Calculated properties

Formula & Space group & Case & lab value & Functional & Remark & Result \\
\hline
InGaAlSb3 & P3m1 & +1% biaxial strain in the (0001) plane & - & PBE0 & - & theoretical electronic band gap 0.00 eV \\
LiMnAs & P4/nmm & -0.5% biaxial strain in the (001) plane & LiMnAs (P4/nmm): ordered moment = 3.72 μB (for Mn, at 1.6 K, by neutron diffraction, on a powder) & PBE & - & maximum local spin moment 3.898 μ_B \\
orthorhombic tridymite (SiO$_{2}$) & C222$_{1}$ & - & volume = 15.08 Å³/atom (diffraction) & PBE+D3(BJ) & - & volume per atom 14.6 A^3/atom \\
AgGaSeTe & Cc & +1.2% biaxial strain in the (001) plane & - & PBEsol & doubtful: the gap is so narrow that the bands may be inverted & electron effective mass m* 0.04 m0 \\
ordered Ge$_{0.5}$Si$_{0.5}$SSe & C2 & - & - & PET-OMat-S (machine-learned potential) & doubtful: it relaxed to a cell whose proportions differ from the given one's by over 8% & incompressibility 17 GPa \\
ordered Cd$_{0.75}$Zn$_{0.25}$S & P$\bar{4}$3m & - & - & r2SCAN & - & incompressibility 65 GPa \\
PbSiC$_{2}$ & P3m1 & - & - & PET-OMat-S (machine-learned potential) & - & volume per atom 14.4 A^3/atom \\
MoVSn2Se8 & P2/m & at 2 GPa & - & LDA & - & density of states within about 0.4 eV of the Fermi energy 0.543 states/eV per atom \\
HgCu$_{3}$NiCo$_{3}$ & P$\bar{6}$m2 & - & - & PET-OMat-S (machine-learned potential) & - & E$_{form}$ 0.26 eV per atom \\
TaNaSO$_{2}$ & P4/mmm & - & - & LDA & - & volume per atom 14.9 A^3/atom \\
PbSi$_{2}$C$_{3}$ & P6$_{3}$mc & (11$\bar{2}$0) in-plane biaxial strain of -3% & - & PBEsol & - & volume per atom 12.1 A^3/atom \\
YPaO4 & I41/amd & +3% biaxial strain in the (001) plane & - & r2SCAN+D3(BJ) & - & reciprocal of the direction-averaged inverse hole effective mass 1.111 m0; E$_{strain}$ 31.05 meV/atom; average in-plane stress (tensile positive) 12.45 GPa \\
fcc Li & - & - & volume = 21.35 Å³/atom (diffraction) & MEAM (force field) & - & volume per atom 21.3 A^3/atom \\
Pb$_{3}$SeTe$_{2}$ & P3m1 & - & - & PBE & - & mass per unit volume 5.988 g/cm^3; average distance from each atom to its closest neighbor 3.013 Å; unit cell dimension a 4.481 Å; length of lattice vector c 15.24 Å; ⟨d$_{NN}$⟩ (Pb site, 4-fold coordination) 3.145 Å \\
NiMo$_{5}$ & P$\bar{6}$m2 & - & - & PBEsol & - & volume per atom 14.7 A^3/atom \\
ordered Ba$_{0.75}$Ca$_{0.25}$ & Pm$\bar{3}$m & - & - & PET-OMAD-S (machine-learned potential) & - & volume per atom 53.9 A^3/atom \\
ordered Zr$_{0.5}$Hf$_{0.5}$N & R$\bar{3}$m & - & - & PBEsol & - & density of states within about 0.2 eV of the Fermi energy 0.315 states/eV per atom; mean carrier speed at the Fermi energy 8.641 10⁵ m/s \\
InB$_{2}$N$_{3}$ & R32 & - & - & rVV10 & - & volume per atom 14.3 A^3/atom \\
Mo$_{3}$CrO$_{12}$ & Pm & - & - & LDA+U & - & reciprocal of the direction-averaged inverse hole effective mass 1.614 m0 \\
MnMgOS & Cm & ε_[100] = +3.6%, uniaxial & - & r2SCAN & - & theoretical electronic band gap 0.92 eV \\
In$_{4}$CuAg & I422 & ε_[001] = +3%, uniaxial & - & vdW-DF-C09 & - & volume per atom 20.9 A^3/atom \\
ordered Ga$_{0.625}$Al$_{0.375}$N & Cm & - & - & LDA & - & reciprocal of the direction-averaged inverse hole effective mass 0.534 m0 \\
Ni$_{2}$IrPtSi$_{4}$ & Pm & - & - & PBEsol & - & theoretical electronic band gap 0.00 eV \\
ZnO & P42/mnm & -1.5% uniaxial strain along [100] & - & PBEsol & - & frequency of the lowest Γ-point optical mode (negative values denote imaginary frequencies) 42.72 cm⁻¹ \\
CdSb & P4/mmm & on the lattice of InSb & - & SCAN & doubtful & mean carrier speed at the Fermi energy 10.10 10⁵ m/s \\
LiPd2Ga & Fm-3m & on the lattice of LiPd2Sn & - & r2SCAN & - & frequency of the lowest Γ-point optical mode (negative values denote imaginary frequencies) 79.42 cm⁻¹ \\
ordered W$_{0.5}$Mo$_{0.5}$S$_{2}$ & - & atomically thin sheet, strained -0.5% along both in-plane axes & - & r2SCAN & doubtful & reciprocal of the direction-averaged inverse hole effective mass 0.469 m0 \\
Sn$_{4}$CuAu$_{3}$ & Pmma & - & - & r2SCAN & - & density of states within about 0.4 eV of the Fermi energy 0.343 states/eV per atom \\
InGaAs2 & P-4m2 & on the lattice of InGaSb2 & - & PBEsol & - & c$_{44}$ 26.22 GPa; ν (Hill average) 0.032; aggregate compressional wave velocity V$_{P}$ 3.326 km/s; polycrystalline shear wave velocity 2.313 km/s; Debye temperature derived from elastic moduli 236.8 K \\
Y$_{2}$SiGeO$_{7}$ & Cm & -3% uniaxial deformation along [010], cell otherwise fixed & - & PBEsol & - & theoretical electronic band gap 4.54 eV \\
HfMo & Cmmm & - & - & PBEsol & - & volume per atom 17.7 A^3/atom \\
ReMg$_{4}$N$_{4}$ & P$\bar{4}$3m & - & - & PBEsol & - & volume per atom 12.4 A^3/atom \\